Simulation summary

compound & symmetry & case & theory & calculated E$_{g}$ [eV] & experiment \\
\hline
TaCu$_{3}$Se$_{3}$S & R3m & +0.5% biaxial strain in the (11-20) plane & DFT-PBEsol & 1.57 & - \\
Ga$_{2}$AlN$_{3}$ & Cc & -0.5% uniaxial strain along [100] & PBE0@PBE & 4.48 & Ga2AlN3 (alloy, P63mc): band gap = 4.09 eV (film, photoluminescence peak) \\
D022 Ni$_{3}$Ta & - & - & LAK & 0.00 & - \\
ScInAlN3 & P3m1 & +2% biaxial strain in the (0001) plane & AM05 & 1.65 & - \\
GaAlN2 & P3m1 & +1.5% biaxial strain in the (10-10) plane & RPBE & 2.11 & - \\
ordered ZnTe$_{0.75}$S$_{0.25}$ & P$\bar{4}$3m & -2.4% biaxial strain in the (001) plane & HSE06@PBE & 1.84 & - \\
wurtzite InP & P63mc & - & PBE+D2 & 0.84 & InP (P63mc): band gap = 1.42 eV (nanostructure, 300 K, photoluminescence) \\
RuPbAs$_{2}$ & R3m & - & r2SCAN+rVV10 & 0.00 & - \\
MoVN$_{2}$ & P6$_{3}$/mmc & on the lattice of MnMoN2 & DFT (r2SCAN) & 0.00 & - \\
titanium(III) nitride & P6$_{3}$/mmc & +2% uniaxial strain along [11-20] & DFT-PBE & 0.00 & unstrained TiN (rock-salt (B1), Fm-3m): band gap = 0 eV (a metal, no gap) \\
Zn$_{2}$Cd$_{2}$S$_{3}$Se & R3m & +1.5% uniaxial strain along [0001] & r2SCAN+D3(BJ) & 0.87 & - \\
MnIn$_{2}$F$_{4}$ & I4/mmm & - & r2SCAN+rVV10 & 0.89 & - \\